{"formula": "Co2 Pd1", "sg": "P-3m1", "case": "(11-20) surface plane, 5.3 Å thick", "xc": "PET-OMat-S (machine-learned potential)", "surface energy per unit area [J/m^2]": 1.9}
{"formula": "Mo1 S3 Se1 W1", "sg": "P3m1", "case": "I at the Se position, 1 of 4 replaced", "xc": "DFT-PBEsol", "remark": "doubtful: it includes the strain energy of another functional's geometry", "substitution energy [eV]": 1.9}
{"formula": "RuNi2Si6", "sg": "Immm", "case": "(110) surface, 12.7 Å film", "xc": "DFT-PBE", "average nearest-neighbour interatomic distance [Å]": 2.331, "extent of the slab's atomic coordinates along the surface normal [Å]": 10.74, "minimum interatomic distance [Å]": 2.304}
{"formula": "baddeleyite-type NbNO", "sg": "P2_1/c", "case": "(001) surface plane, 10.3 Å thick", "xc": "DFT-PBE", "computed Eg [eV]": 1.7, "experimental value": "NbNO (P21/c): optical gap = 2.1 eV (at an unstated temperature, on a film)"}
{"formula": "As1 Sb1 Sc2 Se4 Te2", "sg": "Pm", "xc": "PBE+D3(BJ)", "mean atomic volume [Å3/atom]": 25}
{"formula": "Al1 Ga1 In3 Sb5", "sg": "R3m", "xc": "PET-OMat-S (machine-learned potential)", "remark": "without LO-TO splitting", "top zone-centre optical mode [cm-1]": 298}
{"formula": "Al2 N1 P1", "sg": "R3m", "case": "neutral vacant N site, cell size N_atoms = 28", "xc": "DFT-PBEsol", "mean radial shift ⟨Δr⟩ of the defect's first neighbours (negative if inward) [Å]": 0.045, "maximum host-atom displacement [Å]": 0.570}
{"formula": "K4HfCS6", "sg": "Imm2", "xc": "DFT-r2SCAN", "E_form [eV/atom]": -1.1}